Within SCAN, the H_i^{0} defect in Rb2Mg3GeP4 [C222, No. 21] (supercell of 30 atoms) is found to have a calculated widest gap near the Fermi level of 1.070 eV and a calculated gap between filled and empty levels of 0.000 eV.
The Co_Cu defect (site 2 of 2) in kesterite Cu2ZnGeTe4 (site fraction 1/10) was studied in PBEsol+DMFT, where its largest lasting moment of a d shell in the paramagnet equals 1.910 μB and its largest instantaneous moment of a d shell equals 2.000 μB.
Within r²SCAN-L, the Va_Mg^{0} defect in SrMgAl3 [I-4m2, No. 119] (supercell of 45 atoms) is found to have a density of states within about 0.4 eV of the Fermi level of 0.316 states/eV per atom.
Within SCAN, the Sr_Ca defect in a sheet of calcium hydride iodide (12.5% Sr doping) is found to have an electron affinity of 2.48 eV.
A neutral Cl vacancy (4-fold site) in CsPb2Cl5 [Immm] (32-atom cell) was studied in DD-r²SCANH, where its calculated widest gap near the Fermi level equals 2.712 eV, its calculated gap between filled and empty levels equals 2.082 eV, its net spin moment of the cell equals 1 μB and its largest spin moment on one atom equals 0.163 μB. In the lab, CsPb2Cl5 (I4/mcm) shows an optical gap of 4.27 eV (from a direct Tauc plot, at an unstated temperature, by optical absorption, on a thin single-crystal plate).
Within vdW-DF-cx, a (1 1 0) slab of Pt4Ag [C2/m, No. 12] (thickness t = 7.8 Å) is found to have a density of states within about 0.2 eV of the Fermi level of 1.590 states/eV per atom.
Within PET-OMat-S (machine-learned potential), the Cd_In defect (site 1 of 3) in In3NAsSb [Imm2, No. 44] (site fraction 1/15) is found to have a substitution energy of -0.04 eV.
The (010) surface of MnFeB2 [Amm2] (4.3 Å film) was studied in HISS, where its work function equals 4.13 eV.
Within r2SCAN, a neutral Sc vacancy (7-fold site) in Sc2SiS [Cmcm] (32-atom cell) is found to have a density of states within about 0.4 eV of the Fermi level of 0.464 states/eV per atom.
Within HSEsol, the Au_Ge defect in orthorhombic copper germanium selenide (site fraction 1/5) is found to have a density of states within about 0.4 eV of the Fermi level of 0.213 states/eV per atom.
Within MACE-MPA-0 (machine-learned potential), the (101) surface of SrCa2Au3 [P4/mmm] (3.4 Å film) is found to have a surface energy of 0.61 J/m2.
Within MACE-MPA-0 (machine-learned potential), Sc3Pd7 [C2/m, No. 12] is found to have a volume of 16.7 Å³/atom.
Within r²SCAN+rVV10, a (0 0 1) slab of Ca3CrN3 [Cmcm, No. 63] (thickness t = 12.5 Å) (remark: doubtful) is found to have an electron affinity of 2.86 eV.
Ba2AgSi [R3m] was studied in MACE-MPA-0 (machine-learned potential), where its elastic constant C44 equals 4.84 GPa and its Poisson's ratio (Hill average) equals 0.284.
Within BEEF-vdW, a two-dimensional crystal of lanthanum dibromide [R3m, No. 160] (4-layer stack) is found to have a work function of 4.30 eV.
The Va_P^{0} defect (site 1 of 3) in Al7P3As3Sb [Imm2, No. 44] (supercell of 28 atoms) was studied in r2SCAN, where its mean outward shift of the defect site's first shell of neighbours equals -0.203 Å and its largest shift of a host atom equals 0.280 Å.
Within HSEsol+SOC, a (1 1 0) slab of ordered Ta0.5Nb0.5W [P4/mmm, No. 123] (thickness t = 9.1 Å) is found to have a calculated band gap of 0.00 eV.
Within SCAN, Ti6PtSn2 [P-62m, No. 189] is found to have a density of states within about 0.4 eV of the Fermi level of 0.996 states/eV per atom.
Within r²SCAN+D3(BJ), Ti2Sn3S6Se4 [C2/m, No. 12] is found to have a density of states within about 0.4 eV of the Fermi level of 0.149 states/eV per atom.
Within r2SCAN, a (11-20) slab of Zn2In2O5 [R3m, No. 160] (thickness t = 5.2 Å) is found to have a calculated smallest direct gap of 1.129 eV.
Within PET-OMAD-S (machine-learned potential), the Va_Nb^{0} defect (site 5 of 5) in Nb12MoAl3 [Pmmm, No. 47] (32-atom cell, chemical potentials of the pure elements) is found to have a defect formation energy of 2.42 eV.
SrBi2Al2O7 [R32] was studied in HSE06, where its lattice constant a equals 5.438 Å and its lattice constant c equals 23.49 Å.
A two-dimensional crystal of ordered HfSe1.25Te0.75 [Pm, No. 6] (1 layer thick) was studied in r²SCAN+D3(BJ), where its calculated band gap equals 0.25 eV.
LaYSi2 [Amm2] was studied in LDA, where its energy of formation equals -0.81 eV/atom.